Compound  Symmetry  Case  experiment  Method  Remark  Result
Cd4SeTe3  P3m1, No. 156  -  -  WC  -  calculated electronic band gap 0.23 eV
CuAu-ordered CuInS2  P-4m2  -  -  PBEsol+D3(BJ)  -  Hill shear modulus 25.29 GPa; VRH Young's modulus 68.88 GPa; C11 129.9 GPa; C12 48.43 GPa; C13 71.95 GPa; C33 102.2 GPa
GdZr2Pd2  I4/mmm, No. 139  -  -  PET-OMat-S (machine-learned potential)  -  C44 26.40 GPa; maximum phonon frequency at Γ (simulation cell) 208.8 1/cm; ν_H 0.352; longitudinal acoustic velocity (polycrystalline average) 4.201 km s⁻¹; transverse wave speed c_T in a polycrystalline solid 2.005 km s⁻¹; θ_D from the mean sound velocity 235.9 K
Ta3Nb3GaPt  R-3  2 + 2 superlattice  -  vdW-DF-cx  doubtful: it includes the strain energy of another functional's geometry  formation energy per atom -0.28 eV per atom
YPtPdIn  P63mc, No. 186  -  -  PBEsol  -  atomic volume 19.7 Å^3/atom
MoNi3Cu2Pd2  Pmm2, No. 25  1/1 SL  -  HSE06  -  density of states within about 0.4 eV of the Fermi energy 0.614 states/eV per atom
cobalt disilicide (CoSi2)  I4/mcm, No. 140  -  -  LDA  -  density of states within about 0.4 eV of the Fermi energy 0.358 states/eV per atom
Mn2Co4SiGe  P4/mmm  1 + 1 superlattice  -  r2SCAN  -  atomic volume 11.2 Å^3/atom
Ta2WAl  P4/mmm  -  -  HSE06  -  density of states within about 0.4 eV of the Fermi energy 0.395 states/eV per atom
Cr3Sn  Pm-3n, No. 223  -  -  r2SCAN  -  crystallographic density D_x 8.475 g/cm³; avg. NN distance r_NN 2.449 Å; lattice parameter a 4.757 Å; average bond length from Cr to its 14 closest atoms 2.764 Å
nickel digermanide (NiGe2)  Pnnm, No. 58  -  -  PBEsol  -  bulk modulus B_0 123 GPa
Sn2Ge2SeSTe2  Pm, No. 6  1/1 SL  -  r2SCAN  -  formation energy per atom -0.21 eV per atom
ZrSnS2TeSe  Pm, No. 6  2/2 SL  -  r2SCAN+D3(BJ)  -  density of states within about 0.4 eV of the Fermi energy 0.178 states/eV per atom
α-cristobalite germanium dioxide  P41212, No. 92  -  GeO2 (rutile, P42/mnm): band gap = 4.68 eV (10 K, optical absorption)  r2SCAN  -  calculated electronic band gap 4.07 eV
TaVNi6  Pmm2, No. 25  1/1 SL  -  r2SCAN  -  atomic volume 11.5 Å^3/atom
ScHfRuCo  P4mm, No. 99  -  -  TM  -  density of states within about 0.4 eV of the Fermi energy 0.375 states/eV per atom; spin polarization P close to the Fermi level 30.07 %; maximum spin magnetic moment on a single atom 0.792 μ_B
CsRb3Pt2Bi4  Amm2, No. 38  -  -  PET-OMat-S (machine-learned potential)  -  formation energy per atom -0.32 eV per atom
SnHgSe2  -  sheet, two layers, parallel, Se over Se  -  r2SCAN+rVV10  doubtful  EA 4.26 eV
tetragonal lanthanum vanadate  I41/amd, No. 141  -  -  r2SCAN  -  electron effective mass 1.24 mₑ
TaNbS4  P-3m1, No. 164  1/1 SL  -  MN15-L  -  density of states within about 0.4 eV of the Fermi energy 0.482 states/eV per atom
AgAuIn4  P-6m2, No. 187  3/3 SL  -  r2SCAN  -  atomic volume 22.8 Å^3/atom
Ta2Te2Se3S3  Pm  1 + 1 superlattice  -  HSE06  -  atomic volume 23.9 Å^3/atom
alpha-molybdenum monoboride  -  -  band gap = 0 eV (α, metallic, no gap)  HSE06  -  calculated electronic band gap 0.00 eV
Ge2SeTe  -  nanosheet  -  MACE-MPA-0 (machine-learned potential)  doubtful: it includes the strain energy of another functional's geometry  formation energy per atom -0.09 eV per atom
HfTiIr2  P4/mmm, No. 123  1/1 SL  -  SevenNet-l3i5 (machine-learned potential)  -  bulk modulus B_0 210 GPa
LaYN2  P4/mmm, No. 123  3/3 SL  -  r2SCAN  -  crystallographic density D_x 6.342 g/cm³; avg. NN distance r_NN 2.456 Å; lattice parameter a 3.613 Å; c 15.39 Å; average bond length from La to its 6 closest atoms 2.609 Å; average bond length from Y to its 6 closest atoms 2.509 Å
GaPO4  I-4  -  -  PBEsol  -  median energy of optical transitions 11.61 eV
HfSSe  -  sheet, two layers, parallel, Se over S  -  LDA  -  interlayer binding energy of the bilayer 0.100 J m-2
Rb2MnBr4  I4/mmm, No. 139  -  -  HSE06  not the ground state  maximum spin magnetic moment on a single atom 4.642 μ_B
YCo3Ni2  P6/mmm  -  -  PBEsol+DMFT  -  maximum long-time d-shell magnetic moment in the paramagnetic phase 0.710 μ_B; largest instantaneous d-electron local moment 1.573 μ_B; quasiparticle mass renormalisation 2.100
YGe3  Cmcm, No. 63  -  -  HSE06  -  density of states within about 0.4 eV of the Fermi energy 0.270 states/eV per atom
α-PbO2-type titanium dioxide  -  -  TiO2 (phase not stated): refractive index = 2.7  r2SCAN  -  lowest photon energy hν with α ≥ 10 μm⁻¹ 3.303 eV; RI at 589 nm 2.798; 589 nm extinction coefficient 0.000; RI at 193 nm 1.922